[HSE06] rubidium terbium selenide RbTbSe2 (space group R-3m) (remark: 4f levels left out): calculated E_g^dir = 3.57 eV
[HSE06+D3] sulvanite Cu3NbSe4 (space group P-43m): calculated E_g^dir = 2.72 eV [expt.: smallest direct gap 2.45 eV (powder, optical absorption)]
[AM05] Ca3Cr2Si3O12 garnet: calculated E_g^dir = 2.07 eV
[SCAN] monoclinic CrS: calculated E_g^dir = 0.51 eV
[LAK] strontium aluminum oxide SrAl2O4 (space group P21): calculated E_g^dir = 4.89 eV [expt.: optical gap 6.5 eV (onset of fundamental absorption in VUV spectra)]
[HSE06] Sr(N3)2 (space group Fddd): calculated E_g^dir = 5.00 eV
[HSE06] Ag5SbS4 (space group Cmc21): calculated E_g^dir = 1.62 eV [expt.: band gap 1.6 eV (stephanite)]
[DD-RSH-CAM with spin-orbit coupling] BaZnOS (space group Cmcm), single point on the r2SCAN geometry: calculated E_g^dir = 4.54 eV
[DD-RSH-CAM] LBO (LiB3O5) (space group Pna21), single point on the r2SCAN geometry: calculated E_g^dir = 11.06 eV [expt.: band gap 7.78 eV (298 K, direct)]
[rev-vdW-DF2] Ba2B6O9(OH)4 (space group P21): calculated E_g^dir = 5.39 eV
[BEEF-vdW] Hg2SO4 (space group P2/c): calculated E_g^dir = 2.56 eV
[HSEsol] PrLuSe3 (space group Cmcm) (remark: 4f levels left out): calculated E_g^dir = 1.48 eV
[PBE] chalcopyrite CdSiAs2: calculated E_g^dir = 0.40 eV [expt.: band gap 1.6 eV]
[LAK] hexagonal La2O2S (space group P-3m1), single point on the r2SCAN geometry: calculated E_g^dir = 3.80 eV
[DD-RSH-CAM with spin-orbit coupling] AgSbO3 (space group Fd-3m), on the r2SCAN structure: calculated E_g^dir = 3.42 eV [expt.: optical gap 2.3 eV (at room temperature, by spectroscopic ellipsometry, on a polished pressed pellet)]
[G0W0 from r2SCAN] bismuthinite (Bi2S3) (space group Pnma), on the r2SCAN+rVV10 structure: calculated E_g^dir = 2.01 eV [expt.: Bi2S3 (Pnma): smallest direct gap 1.7 eV (electrodeposited film)]